Computed values

Formula, Space group, System, Theory, Result, experiment
rock-salt BrLi, Fm-3m, -, r2SCAN0, volume 20 Å³/atom, volume = 20.81 Å³/atom (diffraction)
BiNaS2, C2, -, r2SCAN with spin-orbit coupling, spin splitting at the valence edge in r2SCAN 101 meV; spin splitting at the conduction edge in r2SCAN 89 meV; valley splitting of the valence edge in r2SCAN 0.000 meV, -
CoFe6Rh, I4/mmm, -, DFT (r2SCAN), density 8.56 g/cm³; energy above competing phases 19 meV/atom; cohesive energy 4.90 eV/atom; states at Fermi level 0.32 per eV per atom, -
Cs4CuO4, P-43m, -, DFT (r2SCAN), formation energy -1.0 eV/atom, -
CoF6K2, Fm-3m, element: K, r2SCAN+U, computed band gap once filled with K 2.60 eV, -
CuNa3Te2, Ibam, -, DFT (r2SCAN), magnetic moment 0.0 μB/atom, -
CoK2O3, Cmcm, -, r2SCAN+U+rVV10, density 2.91 g/cm³, -
Ba2Sb4Th, R-3m, -, DFT (r2SCAN), formation energy -1.0 eV/atom, -